Calculated properties

hexagonal intermetallic Zr2FeAl3 [P6_3/mmc, #194] | DFT-r2SCAN (remark: not the ground state; doubtful) | atomic volume: 16.9 A^3/atom
orthorhombic ordered In0.25Al0.75P [Amm2, #38], (100) biaxial strain, ε = +1% | evGW0@PBEsol | theoretical bandgap: 1.95 eV
trigonal WVSTe3 [P3m1, #156], at the lattice parameters of WMoSTe3 | TASK | density of states N(E) averaged over approximately E_F ± 0.4 eV: 0.230 states/eV per atom | spin polarisation in the vicinity of the Fermi level: 48.30 % | maximum spin magnetic moment on a single atom: 1.452 Bohr magnetons
tetragonal copper strontium tin selenide Cu2SrSnSe4 [I-42m, #121] | evGW@r2SCAN | theoretical minimum direct band gap: 1.340 eV
monoclinic copper mercury aluminum telluride CuHgAlTe3 [Cm, #8] | TASK | hole effective mass (harmonic mean over directions): 0.273 m_0
orthorhombic intermetallic Pd5Al [Cmmm, #65] | PET-OMat-S (machine-learned potential) | lowest optical-branch frequency at the BZ center (negative for an imaginary mode): 111.7 cm^-1
rhombohedral Sr3In2O4Te2 [R-3m, #166], at 4.5 gigapascals | rVV10 | density of states N(E) averaged over approximately E_F ± 0.4 eV: 0.277 states/eV per atom
rhombohedral titanium iron nitride Ti2FeN [R-3m, #166] | DFT-PBEsol | density of states N(E) averaged over approximately E_F ± 0.2 eV: 0.558 states/eV per atom | average band velocity magnitude at E_F: 2.750 10⁵ m/s | spin polarisation in the vicinity of the Fermi level: 9.45 % | G_VRH: 77.51 GPa | Hill-averaged Young's modulus: 204.7 GPa | single-crystal elastic constant C11: 393.9 GPa
rock-salt aluminium nitride, uniaxial strain ε = +0.75% along [001] | DFT-HSE06 | conduction-band effective mass: 0.38 m_0
plutonium(III) iodide (PuI3), freestanding sheet | DFT-r2SCAN | total magnetic moment per atom: 1.25 Bohr magnetons per atom
cubic tungsten(IV) oxide (WO2) [Fm-3m, #225] | DFT-PBEsol | atomic volume: 9.8 A^3/atom [lab value: WO2 (P21/c): volume = 11.09 Å³/atom (diffraction)]
Ba2LuRuO6 [P4/mmm] | vdW-DF2 | density of states N(E) averaged over approximately E_F ± 0.2 eV: 0.408 states/eV per atom | maximum spin magnetic moment on a single atom: 1.634 Bohr magnetons [lab value: Ba2LuRuO6 (Fm-3m): ordered moment = 2.06 μB (powder, for Ru, neutron diffraction)]
trigonal Hf4MoS8Te2 [P3m1, #156] | DFT-HSE06 | density of states N(E) averaged over approximately E_F ± 0.4 eV: 0.253 states/eV per atom
orthorhombic barium palladium oxide Ba2Pd3O5 [Cmmm, #65], at 20 gigapascals | DFT-r2SCAN | lattice parameter along the a axis: 4.007 Å | b-axis length: 20.22 Å | lattice parameter c: 3.348 Å | density: 8.249 g/cm^3 | average nearest-neighbor distance: 2.108 Å | minimum distance from O to its nearest neighbors: 1.972 Å
CsNaI2O6 [Pm] | DFT-r2SCAN | photon energy at which the absorption coefficient reaches 10 μm⁻¹: 3.951 eV | optical reflectance for 589 nm light: 10.37 % | index of refraction at 589 nm: 1.950 | extinction coefficient at 589 nm: 0.000 | index of refraction at 193 nm: 1.878 | extinction coefficient at 193 nm: 0.734
monoclinic gold cobalt tin sulfide Au4CoSn2S7 [C2, #5] | PBEsol+SOC (remark: not the ground state) | total magnetic moment per atom: 0.21 Bohr magnetons per atom
orthorhombic europium cobalt ruthenium silicide Eu2Co3RuSi4 [C222, #21], uniaxial strain ε = +3% along [010] | DFT-PBEsol | distance from Ru to its farthest first-shell neighbor: 2.322 Å | avg. transverse strain ε_T: -0.659 %
Mg3P2O8 [Cmce], -1% biaxial strain in the (001) plane | DFT-PBEsol (remark: doubtful) | hole effective mass (harmonic mean over directions): 2.485 m_0
orthorhombic ScHOSe [Cmc2_1, #36] | MACE-MPA-0+D3(BJ) (machine-learned potential) (remark: without LO-TO splitting) | highest Γ-point phonon frequency: 2111 cm^-1
monoclinic copper silver sulfide CuAgS3 [C2, #5] | DFT-r2SCAN | density: 4.630 g/cm^3 | average nearest-neighbor distance: 2.277 Å | lattice parameter along the a axis: 10.95 Å | b-axis length: 4.208 Å | lattice parameter c: 9.611 Å | β (conventional cell): 119.9 degrees
cubic hafnium(IV) silicate (HfSiO4) [F-43m, #216], uniaxial strain ε = +2.4% along [110] | DFT-r2SCAN | lowest optical-branch frequency at the BZ center (negative for an imaginary mode): 42.21 cm^-1 | relative permittivity ε_r (electronic contribution, averaged over directions): 2.158 | static refractive index n(0) averaged over directions: 1.469 [lab value: unstrained HfSiO4 (phase not stated): electronic permittivity = 3.8]
rhombohedral ordered Sn0.4Si0.2Ge0.4 [R3m, #160], (0001) biaxial strain, ε = -1.2% | DFT-r2SCAN | relative change in the (0001) interplanar spacing: 0.584 %
C10H5ClO3 [P-1] | r2SCAN+D3(BJ) | enthalpy of formation: -0.28 eV atom⁻¹
Nb2MoIr [P4/mmm] | OFR2 | atomic volume: 16.2 A^3/atom